Within r²SCAN, Na2Ta4O11 (space group R-3c) is found to have a unit cell dimension a of 6.210 Å and a length of lattice vector c of 36.691 Å. Experiment gives Na2Ta4O11 (R-3c) a = 6.198 Å (natrotantite). orthorhombic CsPbBr3 was studied in GGA-PBE, where its unit cell dimension a equals 8.528 Å, its cell parameter along the b axis equals 11.889 Å and its length of lattice vector c equals 8.269 Å. Measurements on it find a = 8.261 Å (powder XRD, on the paper's own axes). B2 ZrRu was studied in optB86b-vdW, where its unit cell dimension a equals 3.249 Å. As measured, it has a = 3.25 Å (diffraction). Within vdW-DF3-opt2, KSbSe2 (space group P-1) is found to have a unit cell dimension a of 6.413 Å, a cell parameter along the b axis of 6.393 Å, a length of lattice vector c of 12.457 Å, an interaxial angle alpha of 99.35 degrees, a unit cell parameter beta of 99.21 degrees and a γ of 102.92 degrees.